Simulation summary

BeCd2SeTe2 in P3m1, #156 by DFT (PBEsol) (remark: without LO-TO splitting) => highest zone-center phonon frequency 506 cm⁻¹
calcite calcium carbonate, +1.5% biaxial strain in the (10-10) plane by DFT-LDA => energy relative to the unstrained cell 1.868 meV/atom, mean in-plane stress, positive in tension 1.717 GPa
AlLa in Pm-3m, #221, on the lattice of MgLa by HISS => calculated band gap 0.0 eV [observed: unstrained AlLa (Cmcm): band gap = 0 eV (a metal, no gap)]
Ba4Ge3O10 in I4/mmm, #139, +0.75% uniaxial strain along [110] by r2SCAN meta-GGA => lowest optical phonon at the zone centre (negative if imaginary) 65.09 cm⁻¹
Cl2FRb in P4/mmm, #123 by BEEF-vdW (remark: without LO-TO splitting) => highest zone-center phonon frequency 422 cm⁻¹
GeSi11 in P-4m2, #115 by r2SCAN meta-GGA (remark: without LO-TO splitting) => highest zone-center phonon frequency 514 cm⁻¹
Mn2GaB6 in R-3m by DFT (PBEsol) => bulk modulus 208 GPa
Ga5P2As3 in Imm2 by r2SCAN meta-GGA => lattice constant a 3.947 Å, lattice constant b 19.72 Å, lattice constant c 5.576 Å, density 4.861 g/cm³, mean distance to the nearest neighbour 2.391 Å
Fe4MgZr in F-43m, #216 by HSE06 hybrid DFT => density of states within about 0.2 eV of the Fermi level 0.485 states/eV per atom, spin polarisation near the Fermi level -4.57 %, largest spin moment on one atom 3.012 μB
TiGeO4 in Cmmm, +1.5% uniaxial strain along [001], other dimensions held by DFT (PBEsol) => calculated smallest direct gap 1.140 eV
Al4N3P in P3m1, #156, at 3 GPa by r2SCAN meta-GGA => change in volume -1.815 %
Ca4S5Sr in C2/m, #12 by r2SCAN meta-GGA => static dielectric constant 11
Co3NiTe8 in R-3, #148 by PET-OMat-S (machine-learned potential) => bulk modulus 83 GPa
Li2TiF6 (lithium hexafluorotitanate) in P-31m, #162 by SCAN+rVV10 => calculated smallest direct gap 5.362 eV
AsN3Zn2 in Cmc21, #36 by r2SCAN meta-GGA => lowest optical phonon at the zone centre (negative if imaginary) 122.2 cm⁻¹, mean electronic relative permittivity 5.756, long-wavelength refractive index (mean over directions) 2.399
Mg3ZnTe4 in P-43m by DFT (PBEsol) => calculated smallest direct gap 1.835 eV